crystal	space group	case	theory	result	observed
NiIrMnTa	No. 47	-	GGA-PBEsol	Poisson's ratio ν_H in the Hill approximation 0.268; longitudinal sound speed in the polycrystalline material 5.144 km/s; S-wave velocity of the polycrystalline material 2.897 km/s; Debye temperature from elastic constants 406.6 K	-
Al2MgSe4	No. 227	-	AM05	Poisson's ratio ν_H in the Hill approximation 0.314; longitudinal sound speed in the polycrystalline material 4.950 km/s; S-wave velocity of the polycrystalline material 2.576 km/s; Debye temperature from elastic constants 305.5 K	-
B1 calcium telluride	-	-	GGA-PBEsol	Poisson's ratio ν_H in the Hill approximation 0.241; longitudinal sound speed in the polycrystalline material 4.085 km/s; S-wave velocity of the polycrystalline material 2.385 km/s; Debye temperature from elastic constants 250.0 K	-
RuYKH6	No. 216	-	HSE	Poisson's ratio ν_H in the Hill approximation 0.281; longitudinal sound speed in the polycrystalline material 5.122 km/s; S-wave velocity of the polycrystalline material 2.828 km/s; Debye temperature from elastic constants 426.0 K	-
SrCaCu2	Amm2	-	GGA-PBEsol	Poisson's ratio ν_H in the Hill approximation 0.279; longitudinal sound speed in the polycrystalline material 3.708 km/s; S-wave velocity of the polycrystalline material 2.052 km/s; Debye temperature from elastic constants 233.1 K	-
marshite (copper(I) iodide)	-	2 GPa	LDA	Poisson's ratio ν_H in the Hill approximation 0.376; longitudinal sound speed in the polycrystalline material 3.738 km/s; S-wave velocity of the polycrystalline material 1.668 km/s; Debye temperature from elastic constants 192.8 K	CuI (zincblende, F-43m) at ambient pressure: longitudinal speed of sound 2.797 km/s (single crystal, 300 K, Hill average of single-crystal constants, ultrasonic pulse), Debye temperature 181 K
NaTaF6 (sodium hexafluorotantalate)	No. 225	-	HSE	Poisson's ratio ν_H in the Hill approximation 0.311	-
Cr4VTi	No. 216	-	HSE	Poisson's ratio ν_H in the Hill approximation 0.355; longitudinal sound speed in the polycrystalline material 7.214 km/s; S-wave velocity of the polycrystalline material 3.421 km/s; Debye temperature from elastic constants 493.9 K	-
Ni2Pt3Co3	No. 69	-	GGA-PBEsol	Poisson's ratio ν_H in the Hill approximation 0.293; longitudinal sound speed in the polycrystalline material 5.234 km/s; S-wave velocity of the polycrystalline material 2.833 km/s; Debye temperature from elastic constants 406.9 K	-
LaYRhCu	Amm2	-	GGA-PBEsol	Poisson's ratio ν_H in the Hill approximation 0.354; longitudinal sound speed in the polycrystalline material 3.892 km/s; S-wave velocity of the polycrystalline material 1.850 km/s; Debye temperature from elastic constants 221.8 K	-
Ti6ZnGa	Pm-3	-	GGA-PBEsol	Poisson's ratio ν_H in the Hill approximation 0.250; longitudinal sound speed in the polycrystalline material 6.318 km/s; S-wave velocity of the polycrystalline material 3.650 km/s; Debye temperature from elastic constants 483.1 K	-
BaSrInAsO6	F-43m	-	GGA-PBEsol	Poisson's ratio ν_H in the Hill approximation 0.261; longitudinal sound speed in the polycrystalline material 6.348 km/s; S-wave velocity of the polycrystalline material 3.611 km/s; Debye temperature from elastic constants 512.7 K	-
Sr6Si2N	No. 225	-	GGA-PBEsol	Poisson's ratio ν_H in the Hill approximation 0.177; longitudinal sound speed in the polycrystalline material 4.242 km/s; S-wave velocity of the polycrystalline material 2.657 km/s; Debye temperature from elastic constants 282.2 K	-
Ca3SiO5 (tricalcium silicate)	No. 215	-	rigid-ion Morse (force field)	Poisson's ratio ν_H in the Hill approximation 0.345; longitudinal sound speed in the polycrystalline material 6.978 km/s; S-wave velocity of the polycrystalline material 3.397 km/s; Debye temperature from elastic constants 471.9 K	-
IrGe	P213	-	HISS	Poisson's ratio ν_H in the Hill approximation 0.380; longitudinal sound speed in the polycrystalline material 4.702 km/s; S-wave velocity of the polycrystalline material 2.071 km/s; Debye temperature from elastic constants 288.1 K	IrGe (orthorhombic MnP-type, Pnma): Debye temperature 158 K (ceramic, calorimetric, low-temperature specific heat fit below 6 K)
Co3VSe4	No. 215	-	LDA	Poisson's ratio ν_H in the Hill approximation 0.343; longitudinal sound speed in the polycrystalline material 3.871 km/s; S-wave velocity of the polycrystalline material 1.891 km/s; Debye temperature from elastic constants 243.1 K	-